{"compound": "1T-CrTe2", "space_group": "P-3m1", "method": "BLYP", "site-resolved spin magnetic moment of Cr [μ_B]": 2.79}
{"compound": "CuCrO2", "space_group": "R-3m", "method": "PBE0", "site-resolved spin magnetic moment of Cr [μ_B]": 2.46, "experimental value": "ordered moment = 2.8 μB (single crystal, for Cr, 5 K, neutron diffraction)"}
{"compound": "Cr2AlC MAX phase", "space_group": "P63/mmc", "method": "revTPSS", "site-resolved spin magnetic moment of Cr [μ_B]": 0.68, "site-resolved spin magnetic moment of C [μ_B]": 0.03}
{"compound": "ZnCr2O4", "space_group": "Fd-3m", "method": "revTPSS", "site-resolved spin magnetic moment of Cr [μ_B]": 2.34}
{"compound": "AlB2-type CrB₂", "space_group": "No. 191", "method": "revPBE+D3", "site-resolved spin magnetic moment of Cr [μ_B]": 1.09, "experimental value": "ordered moment = 0.5 μB (hexagonal C32 (AlB2-type), single crystal, for Cr, neutron scattering)"}
{"compound": "bcc Cr", "method": "vdW-DF3-opt2", "site-resolved spin magnetic moment of Cr [μ_B]": 0.71, "experimental value": "ordered moment = 0.6 μB (for Cr, bulk)"}
{"compound": "CrP4", "space_group": "C2/c", "method": "rev-vdW-DF2", "site-resolved spin magnetic moment of Cr [μ_B]": 0.00}
{"compound": "PdCrO2", "space_group": "R-3m", "method": "revTPSS", "site-resolved spin magnetic moment of Cr [μ_B]": 2.21, "experimental value": "ordered moment = 2.2 μB (delafossite, single crystal, for Cr, 2 K, single-crystal neutron diffraction)"}
{"compound": "HgCr2Se4", "space_group": "Fd-3m", "method": "PBE0", "site-resolved spin magnetic moment of Cr [μ_B]": 3.03, "experimental value": "ordered moment = 3 μB (for Cr, 2 K, saturation magnetization per Cr ion)"}
{"compound": "Cr₂SiO₄", "space_group": "No. 70", "method": "vdW-DF2", "site-resolved spin magnetic moment of Cr [μ_B]": 2.69}
{"compound": "CrCl₂", "space_group": "No. 58", "method": "rev-vdW-DF2", "site-resolved spin magnetic moment of Cr [μ_B]": 3.30, "experimental value": "ordered moment = 3.86 μB (distorted rutile, for Cr)"}
{"compound": "spinel Cr₂ZnS₄", "method": "vdW-DF3-opt2", "site-resolved spin magnetic moment of Cr [μ_B]": 2.58}
{"compound": "Cr₂₃C₆", "space_group": "No. 225", "method": "HSE06+D3", "site-resolved spin magnetic moment of Cr [μ_B]": 3.53}
{"compound": "rutile-type CrO₂", "method": "HSE", "site-resolved spin magnetic moment of Cr [μ_B]": 1.81}
{"compound": "Cr2GeC MAX phase", "space_group": "P63/mmc", "method": "revTPSS", "site-resolved spin magnetic moment of Cr [μ_B]": 0.85}
{"compound": "uvarovite (Cr₂Ca₃Si₃O₁₂)", "method": "LAK", "site-resolved spin magnetic moment of Cr [μ_B]": 2.47}
{"compound": "Cr₂MgO₄", "space_group": "No. 227", "method": "r²SCAN", "site-resolved spin magnetic moment of Cr [μ_B]": 2.41, "experimental value": "ordered moment = 2.63 μB (for Cr, 4.2 K)"}
{"compound": "CrOCl", "space_group": "No. 59", "system": "r2SCAN+U+rVV10 relaxed structure", "method": "PBEsol with its own U and V", "site-resolved spin magnetic moment of Cr [μ_B]": 2.53}
{"compound": "FeSi-type CrSi", "method": "SCAN", "site-resolved spin magnetic moment of Cr [μ_B]": 1.90}
{"compound": "Cr₂K₃P₃S₁₂", "space_group": "No. 14", "method": "AM05", "remark": "it relaxed far from the starting structure", "site-resolved spin magnetic moment of Cr [μ_B]": 2.57}
{"compound": "CrSc₃O₆", "space_group": "No. 148", "method": "SCAN", "site-resolved spin magnetic moment of Cr [μ_B]": 2.41}
{"compound": "Cr₂N", "space_group": "No. 162", "method": "PBE+D3", "site-resolved spin magnetic moment of Cr [μ_B]": 0.46}
{"compound": "C15 Cr₂Zr", "method": "revPBE", "site-resolved spin magnetic moment of Cr [μ_B]": 0.00}
{"compound": "CrAs", "space_group": "Pnma", "method": "r2SCAN0", "site-resolved spin magnetic moment of Cr [μ_B]": 3.19, "site-resolved spin magnetic moment of As [μ_B]": 0.00, "experimental value": "ordered moment = 1.7 μB (orthorhombic MnP-type, powder, for Cr, neutron diffraction)"}
{"compound": "TlCr5Se8", "space_group": "C2/m", "method": "r2SCAN+D3", "remark": "D3 may have made this false", "site-resolved spin magnetic moment of Cr [μ_B]": 2.92}